DFT results

* (100)-oriented InLaSb2 surface in Pnma, No. 62: r²SCAN surface formation energy 0.61 J/m2
* Pt5Te6 in R-3m, No. 166: r2SCAN+D4 density 11.16 g cm⁻³, energy relative to competing phases 1 meV/atom, DOS(EF) 0.33 per eV per atom
* CoHSiSr in P4/nmm, No. 129, spin-orbit: if heavy: r²SCAN minimum eigenvalue of the electron-phonon resistivity tensor ρe-ph at 300 K 24.01 micro-ohm cm, ratio of the resistivity along the least conductive direction to that along the most conductive 1.98, electrical resistivity due to phonon scattering at 77 K in the Ziman approximation, using r2SCAN with any correction for spin-orbit interaction 3.03 micro-ohm cm, r2SCAN phonon-limited temperature coefficient of resistivity α at 300 K with any correction for spin-orbit coupling 0.412 % per K, r2SCAN Drude scattering time τ of electrons at 300 K, including any SOC correction 26.5 fs, Drude plasma energy at the r2SCAN level, with any correction for the spin-orbit interaction 2.53 eV
* Cu2O in Cmce, No. 64: r2SCAN+U average volume per atom 12.6 Å3/atom [expt.: Cu2O (Pn-3m): volume 12.97 Å³/atom (diffraction)]
* MgN3Zr2 in Cmmm, No. 65: r²SCAN average volume per atom 11.6 Å3/atom
* 2H-CuO2Sc: r²SCAN modulus of elasticity in shear 49.1 GPa, elastic modulus 133 GPa
* SeTeW in P-3m1, No. 164: r2SCAN+rVV10 enthalpy of formation -0.30 eV atom⁻¹
* Zn3As2Se6 in I-43m: r²SCAN B0 30 GPa
* B2MoNiTa in Imm2, No. 44: r²SCAN B0 302 GPa
* (100)-oriented Ba2O6PtTi surface in Fm-3m, No. 225: r²SCAN (remark: may be polar) surface formation energy 1.29 J/m2
* Ge3Mg2O8 in P63mc, No. 186, temperature: 300: r²SCAN phonon thermal conductivity along the c axis at 300 K from r2SCAN Boltzmann transport calculations 9.31 W/m·K
* (11-26)-oriented Cu2GaSr surface in R-3m, No. 166: GGA-PBEsol E_vac − EF 3.35 eV
* SrBrF5 in P-1, (001) surface: r²SCAN surface formation energy 0.23 J/m2
* Bi2F4O in P-1, No. 2: r2SCAN+rVV10 modulus of elasticity in shear 26 GPa, elastic modulus 67 GPa
* In2Se4Te in I4/m, No. 87: r2SCAN+rVV10 net magnetic moment μ 0.00 Bohr magnetons per atom
* MgGe2P2Cl2 in R-3m: r2SCAN+rVV10 modulus of elasticity in shear 21 GPa, elastic modulus 51 GPa
* (131)-oriented CaLuN3Ta surface in C2/m, No. 12: r²SCAN surface formation energy 1.05 J/m2
* Ga7Zn in Pm, No. 6: r²SCAN net magnetic moment μ 0.00 Bohr magnetons per atom
* α-Bi2O3: r2SCANh enthalpy of formation -1.24 eV atom⁻¹ [expt.: formation enthalpy -577 kJ/mol (298 K)]
* L12-ordered AgCu3: linear response in r2SCAN λep (r2SCAN, with any SOC correction) 0.16
* CdCs4PdTe4 in Ibam, No. 72: r2SCAN+rVV10 calculated band gap 1.08 eV
* α-As2Te3 in C2/m, temperature: 600, bands: hse06, carriers: electrons, doping: 19: r2SCAN's bands fitted to HSE06's (with spin-orbit coupling) SOC-included HSE06 gap of the input bands 0.58 eV
* BeCs4Sn2Te8Zn in Cc, No. 9, temperature: 300: r2SCAN+rVV10 phonon thermal conductivity along the c axis at 300 K from r2SCAN Boltzmann transport calculations 0.19 W/m·K
* BaCdO2 in Pnma, No. 62: HSE06 net magnetic moment μ 0.00 Bohr magnetons per atom
* (021)-oriented B4CaMn surface in Pbam, No. 55: r²SCAN surface formation energy 2.10 J/m2
* CrInN11OSn3Zn7 in Pmn21, No. 31: MS2 density 6.23 g cm⁻³
* Ag2As4HgSe12Tl2Zn3 in C2, No. 5: r²SCAN enthalpy of formation -0.39 eV atom⁻¹
* MgBeSi in F-43m, (110) surface: r²SCAN surface formation energy 1.18 J/m2
* Cd2SbTi in P4/nmm, No. 129: r²SCAN density 7.41 g cm⁻³, energy relative to competing phases 167 meV/atom, E_coh 2.46 eV atom⁻¹, DOS(EF) 0.45 per eV per atom
* K2Te2Zn in Ibam, No. 72, gap: HSE06, wavelength: 233, period: 94, width: 28, height: 141: r2SCAN+rVV10 with the gap of HSE06, with independent particles real part of the film's complex refractive index at 233 nm 2.80, film extinction coefficient at 233 nm 1.82
* Au2GeNiO4 in P2/m, No. 10: r2SCAN+U average volume per atom 11.9 Å3/atom
* B2HfO6Sr in R-3, No. 148: r²SCAN (remark: without LO-TO splitting) highest-frequency Γ mode without LO–TO splitting 1258 cm-1